Simulation summary

Calculations on Ir substituting for Ag (Ir(Ag)) in phi-AgIn2 (I4/mcm, No. 140) (site fraction 1/8) with DFT-PBEsol yield an electronic DOS in a window of about ±0.4 eV centered on the Fermi energy of 0.388 states/eV per atom.
Calculations on NbO2 (010) (P-1, No. 2) (8.6-Å-thick slab) with DFT-PBEsol yield a surface energy per unit area of 0.9 J m-2.
Calculations on Na substituting for Zr (Na(Zr)) in ZrB2 (P-3m1, No. 164) (site fraction 1/18) with hybrid DFT (HSE06) (remark: doubtful: it includes the strain energy of another functional's geometry) yield an energy of substitution of 5.1 eV.
With hybrid DFT (HSE06), we obtain for La2GeS5 (100) (Pbam, No. 55) (7.7-Å-thick slab) a computed lowest direct bandgap of 1.441 eV.
With DFT (r2SCAN), we obtain for N substituting for O (N(O)) (next to 1 Ir and 1 W) in IrWO5 (Pm, No. 6) (site fraction 1/20) a cell length a of 3.903 Å, a b-axis lattice constant of 3.753 Å, a cell length c of 6.498 Å, a ⟨d_NN⟩ (dopant site, 2-fold coordination) of 1.807 Å and a volume change per atom of -0.207 %.
Calculations on Zr4Sn2CN (11-20) (P-3m1, No. 164) (8.3-Å-thick slab) with DFT (r2SCAN) yield a work function φ of 3.4 eV.
Calculations on Si3GeS8 (P1) with PET-MAD-S 1.6+D3(BJ) (machine-learned potential) yield a bulk modulus of 18 GPa.
Calculations on La substituting for Sc (La(Sc)) in ScAlO3 perovskite (site fraction 1/8) with hybrid DFT (HSE06) yield a computed largest energy gap near the Fermi level of 6.422 eV and a computed HOMO-LUMO energy gap ΔE_HL of 6.422 eV.
Calculations on Au substituting for Hg (Au(Hg)) (10-fold site) in Ba3Hg10In (C2/m, No. 12) (site fraction 1/20) with hybrid DFT (HSE06) yield an electronic DOS in a window of about ±0.4 eV centered on the Fermi energy of 0.441 states/eV per atom.
Calculations on In substituting for Y (In(Y)) in YZrN2 (P4/mmm, No. 123) (site fraction 1/8) with DFT (LDA) yield an electronic DOS in a window of about ±0.4 eV centered on the Fermi energy of 0.226 states/eV per atom.
With r2SCAN+rVV10, we obtain for the (001) surface of ScCrO3 (Pnma) (10.0 Å film) (remark: not the ground state) a maximum spin magnetic moment on a single atom of 2.512 μ_B.
Calculations on a neutral Y-on-Ir antisite defect (Y(Ir)) in SrYIr4 (F-43m, No. 216) (vs. pure elements, 24 atoms/cell) with vdW-DF3-opt1 yield a formation enthalpy of 1.2 eV.
Calculations on a neutral Pt-on-S antisite defect (Pt(S)) in a sheet of PtS2 (36-atom supercell, S-rich conditions) with vdW-DF-C09 (remark: doubtful: it includes the strain energy of another functional's geometry) yield a formation enthalpy of 4.0 eV.
With DFT-PBEsol, we obtain for Hf substituting for Sc (Hf(Sc)) in Sc3Ir2Ga3 (P31m, No. 157) (site fraction 1/9) an electronic DOS in a window of about ±0.4 eV centered on the Fermi energy of 0.578 states/eV per atom.
With hybrid DFT (HSE06), we obtain for Ag substituting for Al (Ag(Al)) (4-fold site) in sillimanite (Al2SiO5) (site fraction 1/16) a computed largest energy gap near the Fermi level of 4.913 eV and a computed HOMO-LUMO energy gap ΔE_HL of 1.890 eV. When undoped Al2SiO5 (Pnma) is measured, the band gap is 9.1 eV (single crystal, XPS valence edge plus core-level electron energy loss onset).
Calculations on Ag substituting for In (Ag(In)) in Ti2In (I4/mmm, No. 139) (site fraction 1/9) with hybrid DFT (HSE06) yield an electronic DOS in a window of about ±0.4 eV centered on the Fermi energy of 0.584 states/eV per atom.
With DFT (r2SCAN), we obtain for Nb4CuGaC2 (11-20) (P-6m2, No. 187) (6.2-Å-thick slab) an electronic DOS in a window of about ±0.2 eV centered on the Fermi energy of 0.579 states/eV per atom.
Calculations on Ba2Au5As3 (P-4m2, No. 115) with DFT-PBEsol yield an electronic DOS in a window of about ±0.4 eV centered on the Fermi energy of 0.305 states/eV per atom.
Calculations on TaMn2Ge (Fm-3m, No. 225) with CHGNet 0.3.0 (machine-learned potential) yield a volume per atom of 13 A^3/atom.
Calculations on CdHg2Te3 (Cmc21, No. 36) with DFT (r2SCAN) yield a θ_D from elastic constants of 140.5 K.
Calculations on Cd2Hg4Se3S3 (P1, No. 1) with DFT-PBEsol yield an enthalpy of mixing ΔH_mix from the Cc end members CdHg2Se3 and CdHg2S3 of 5.987 meV atom⁻¹.
With DFT (LDA), we obtain for TiMo2 (10-10) (P-3m1, No. 164) (7.6-Å-thick slab) a work function φ of 4.4 eV.
With hybrid DFT (HSE06), we obtain for a neutral Au-on-Ag antisite defect (Au(Ag)) in La3Au2Ag3 (P-62m, No. 189) (simulation box of 24 atoms) an electronic DOS in a window of about ±0.4 eV centered on the Fermi energy of 0.606 states/eV per atom.
With DFT-PBEsol, we obtain for Bi3AsSe3 (P21/m, No. 11) a volume per atom of 29 A^3/atom.